{"formula": "MgIn2GeN4", "sg": "I-42m", "case": "interstitial Au atom (Au_i)", "xc": "r²SCAN", "remark": "may include the filling of a band", "E_bind (single Au interstitial) [eV]": -4.33}
{"formula": "YPd6Hg5", "sg": "Cmmm", "xc": "r²SCAN", "formation energy [eV per atom]": -0.39}
{"formula": "In4Sn3O12", "sg": "P-1", "case": "Ag incorporated on the In sublattice (Ag_In)", "xc": "the study of a defect (r²SCAN, against HSE06's band edges)", "energy of formation of the defect with the Fermi energy at the gap centre, in the growth limit that favours it [eV]": 2.15}
{"formula": "Sc4As3Se", "sg": "Cmmm", "xc": "r²SCAN", "specific surface energy of the easiest face in its most favourable termination [J/m2]": 0.59, "WF of the most easily formed facet in its most stable termination [eV]": 3.36}
{"formula": "ZnGeF6", "sg": "R-3", "case": "(01-12) surface", "xc": "r²SCAN", "surface energy per unit area [J/m2]": 0.41}
{"formula": "Ti2PdCu2", "sg": "Immm", "xc": "r²SCAN", "Wulff-averaged surface energy [J/m2]": 1.85, "area fraction of the dominant facet family in the Wulff shape [%]": 30.6, "flatness of the crystal's equilibrium form": 1.08, "elongation ratio of the Wulff shape": 1.01, "formation energy E_f of 5 nm NPs [eV per atom]": -0.047}
{"formula": "Sm2GaTe", "sg": "R-3m", "xc": "r²SCAN", "bulk modulus [GPa]": 60}
{"formula": "Hf5TiN5", "sg": "C2/m", "xc": "r²SCAN", "theoretical density [g/cm^3]": 12.45, "decomposition energy (negative if stable) [meV/atom]": 71, "cohesive energy per atom [eV per atom]": 7.22, "electronic density of states at the Fermi level N(EF) [per eV per atom]": 0.34}
{"formula": "Aurivillius-phase SrBi2Ta2O9(100) surface", "sg": "Cmc2_1", "case": "another termination", "xc": "r²SCAN", "surface energy per unit area [J/m2]": 1.29}
{"formula": "Ag16Ga8B8OS31", "sg": "P1", "xc": "r²SCANh", "volume per atom [Å³ per atom]": 18.5}
{"formula": "Tl2ZnSnS4", "sg": "I-42m", "xc": "r²SCAN", "theoretical density [g/cm^3]": 5.97, "decomposition energy (negative if stable) [meV/atom]": 32, "cohesive energy per atom [eV per atom]": 3.17}
{"formula": "NaBaSn", "sg": "Pnma", "xc": "r²SCAN+rVV10", "remark": "the magnetic order is undecided", "largest atomic magnetic moment [μB]": 0.19, "magnetization [T]": 0.00, "absolute value of the spin polarization at EF [%]": 0.00, "energy by which FM order is favored over the best competing order [meV per magnetic atom]": 0.0}
{"formula": "Ag2Te3S", "sg": "Cc", "xc": "HSE", "formation energy [eV per atom]": -0.06}
{"formula": "CdInGaTe4(100) surface", "sg": "I-4", "xc": "r²SCAN", "surface energy per unit area [J/m2]": 0.37}
{"formula": "Hf2ZrInN", "sg": "Cmcm", "case": "interstitial He", "xc": "r²SCAN", "difference in total cell magnetic moment (with minus without one interstitial He atom) [μB]": 0.00}
{"formula": "Gd3(BO3)2(OH)3", "sg": "Cc", "xc": "r²SCAN+U ΔSCF, scaled to measurement", "estimated energy of the first Ce³⁺ 4f–5d absorption band [eV]": 4.03}
{"formula": "Ba3La8PdF32", "sg": "P1", "xc": "PBE0", "volume per atom [Å³ per atom]": 14.8}
{"formula": "IrSi7O16", "sg": "C2", "xc": "r²SCAN0", "volume per atom [Å³ per atom]": 15.2}
{"formula": "anatase-type TaON", "xc": "r²SCAN+rVV10", "formation energy [eV per atom]": -2.14}
{"formula": "fcc Ca", "sg": "Fm-3m", "xc": "r²SCAN+rVV10", "formation energy [eV per atom]": 0.00}
{"formula": "Rb3NbTe2Se2(010) surface", "sg": "Fmm2", "xc": "r²SCAN+rVV10", "surface energy per unit area [J/m2]": 0.27}
{"formula": "fluorite-type PtSn2", "xc": "r²SCAN", "net spin moment [μB/atom]": 0.00}
{"formula": "BiO2", "sg": "C2/c", "observed": "optical gap 2.0 eV (at an unstated temperature)", "xc": "HSE", "calculated smallest direct gap [eV]": 2.12}
{"formula": "K3VO4", "sg": "I-42m", "xc": "HSE", "calculated smallest direct gap [eV]": 5.19, "theoretical density [g/cm^3]": 2.38, "decomposition energy (negative if stable) [meV/atom]": 50}
{"formula": "BaPt(AsO4)2", "sg": "C2/m", "xc": "r²SCAN", "hole polaron level above the VBM [eV]": 0.93, "energy gain upon hole self-trapping [eV]": 0.25}
{"formula": "Ba2Bi2O5", "sg": "P2_1/c", "case": "interstitial Al atom (Al_i)", "xc": "the study of a defect (r²SCAN, against HSE06's band edges)", "energy of formation of the defect with the Fermi energy at the gap centre, in the growth limit that favours it [eV]": 2.62, "midgap interstitial formation energy E_form relative to the elemental phase [eV]": -2.48}
{"formula": "SrCu2GeS4", "sg": "I-42m", "observed": "SrCu2GeS4 (trigonal): density 4 g/cm³ (directly measured density)", "xc": "r²SCAN", "theoretical density [g/cm^3]": 4.23, "decomposition energy (negative if stable) [meV/atom]": 48, "cohesive energy per atom [eV per atom]": 4.06}
{"formula": "A15 Nb3Ir", "xc": "r²SCAN", "net spin moment [μB/atom]": 0.00}
{"formula": "CuZn2InSe4", "sg": "I-42m", "xc": "r²SCAN+rVV10", "formation energy of the most stable exchange antisite pair [eV]": 0.21}
{"formula": "Sc4In2O9", "sg": "P-3c1", "xc": "DD-r²SCANH with spin-orbit coupling", "offset of the lowest direct gap above the band gap computed with DD-r²SCANH [eV]": 0.00}
{"formula": "Ba3Sn2", "sg": "P4_32_12", "xc": "r²SCAN", "calculated VBM–CBM gap [eV]": 0.64}
{"formula": "CaGe3O4(10-10) surface", "sg": "P-62c", "xc": "r²SCAN", "surface energy per unit area [J/m2]": 0.38}